Calculated properties

Gd2Zn2O5 (C2221) was studied in r2SCAN meta-GGA, where its mean atomic volume equals 14.4 Å^3/atom. Within r2SCAN+rVV10, CoS (#1) (NM calculation) is found to have a mean atomic volume of 13.5 Å^3/atom. In experiments on CoS (P63/mmc), the volume is 12.66 Å³/atom (diffraction). Within r2SCAN meta-GGA, Mg<sub>3</sub>GaN<sub>3</sub> (#10) is found to have a mean atomic volume of 12.1 Å^3/atom. Sr<sub>3</sub>SnOS<sub>4</sub> (#29) was studied in r2SCAN meta-GGA, where its mean atomic volume equals 24.3 Å^3/atom. Within r2SCAN+rVV10, Zn<sub>2</sub>SnSb<sub>2</sub>Te (#160) is found to have a mean atomic volume of 30.1 Å^3/atom. CaTaCu<sub>2</sub>As<sub>3</sub> (#17) was studied in r2SCAN meta-GGA, where its mean atomic volume equals 20.3 Å^3/atom. PtIn<sub>2</sub>Te<sub>5</sub> (#164) was studied in r2SCAN+rVV10, where its mean atomic volume equals 28.3 Å^3/atom. Hf<sub>12</sub>CrSn<sub>5</sub>C<sub>6</sub> (#189) was studied in r2SCAN meta-GGA, where its mean atomic volume equals 17.3 Å^3/atom. Within r2SCAN+rVV10, tetragonal MnCuAs (P4/nmm) is found to have a mean atomic volume of 14.8 Å^3/atom. Within r2SCAN meta-GGA, Pt<sub>2</sub>IrO<sub>6</sub> (#31) is found to have a mean atomic volume of 10.7 Å^3/atom. ReN (#194) was studied in r2SCAN meta-GGA, where its mean atomic volume equals 10.6 Å^3/atom. Within r2SCAN+U, ZnFe<sub>2</sub>F<sub>8</sub> (#81) is found to have a mean atomic volume of 13.0 Å^3/atom.